DFT results

Crystal, Space group, System, lab value, Theory, Result
rhombohedral molybdenum disulphide, -, -, volume = 17.68 Å³/atom (diffraction), r2SCAN+D4, atomic volume 18 Å³ per atom
Sc6FeAl2, #189, -, -, r2SCAN, heat of formation -0.2 eV per atom
SiAs4Te8, #216, -, -, r2SCAN+rVV10, ρ 5.57 g/cm³; ΔE vs. competing phases 40 meV/atom; cohesive energy per atom 2.84 eV per atom
ScVSi, Immm, -, -, r2SCAN+rVV10, largest atom-resolved magnetic moment 1.24 μ_B; spontaneous magnetization 0.08 T; absolute DOS spin polarization at EF 39 %; energy gain of the FM state over the most stable alternative spin configuration -39 meV per magnetic atom
LiFeP, #129, -, -, PBEsol, average surface energy γ_avg of the Wulff particle 0.99 J m-2; Wulff area fraction of the main facet family 61 %; Wulff shape flatness 3.54; elongation ratio of the Wulff shape 1; degree of sphericity of the equilibrium crystal habit 0.72; nanoparticle formation energy (size 5 nm) -0.575 eV per atom
NaInBr4, #19, -, volume = 32.80 Å³/atom (diffraction), r2SCAN, atomic volume 33 Å³ per atom
NiGeSb, P21/c, "(10-1) surface, no spin", -, r2SCAN, surface energy 0.8 J m-2
LaOS, #64, -, -, HSE06, net magnetic moment μ 0.0 Bohr magnetons per atom